DFT results

- C3GeSi4 (P-43m), under biaxial strain of -1.6% in the (001) plane: r2SCAN+D3(BJ) N(E) within ~0.2 eV of EF 0.124 states/eV per atom, E_strain 6.669 meV/atom, mean in-plane normal stress in the tension-positive convention -5.388 GPa
- LiNPb (P63mc): DFT-PBEsol V/N 16.6 A^3/atom
- AlIn6N7 (I-4m2): PET-MAD-S 1.6 (machine-learned potential) B0 147 GPa
- BiTi2 (I4/mmm), under biaxial strain of +2% in the (100) plane: HISS mean in-plane normal stress in the tension-positive convention 2.641 GPa
- CrCu8W (P2/m): r2SCAN+rVV10 V/N 11.9 A^3/atom
- LaMg2Sr (P4/mmm): BLYP (remark: doubtful) mean carrier speed at the Fermi energy 2.869 10⁵ m/s
- Ir2Nb3Ta3 (Pmm2): OFR2 (remark: doubtful: it includes the strain energy of another functional's geometry) ΔEf -0.47 eV atom⁻¹
- Bi2GeTe4 (R-3m), -1% uniaxial strain parallel to [0001]: rVV10 (remark: without LO-TO splitting) highest phonon wavenumber at q = 0 (without LO–TO splitting) 139 cm^-1 [measured: unstrained Bi2GeTe4 (R-3m): highest zone-centre phonon = 159.8 cm⁻¹ (single crystal, 4 K, Raman scattering)]
- Cd2MgO6Zn3 (R3): DFT-r2SCAN softest optical mode frequency at q = 0 (negative if unstable) 62.70 cm^-1
- Mn2OsSi (Pmmm), under biaxial strain of +2.4% in the (100) plane: DFT-PBEsol (remark: doubtful; without LO-TO splitting) highest phonon wavenumber at q = 0 (without LO–TO splitting) 347 cm^-1
- MgCd4SSe4 (Imm2): DFT-PBEsol ΔEf -0.72 eV atom⁻¹
- CdMgSe3Zn (P3m1): DFT-HSE06 V/N 26.1 A^3/atom
- AlMnSn (I4mm): HISS B0 148 GPa
- O5Ta2 (Cmmm), under biaxial strain of -1% in the (001) plane: DFT-PBEsol V/N 13.6 A^3/atom [measured: unstrained O5Ta2 (Pmmm): volume = 12.73 Å³/atom (diffraction)]
- TiW (P4/nmm): HSE12s V/N 16.3 A^3/atom
- CdLu2O6Si (R-3): SevenNet-l3i5 (machine-learned potential) (remark: without LO-TO splitting) highest phonon wavenumber at q = 0 (without LO–TO splitting) 701 cm^-1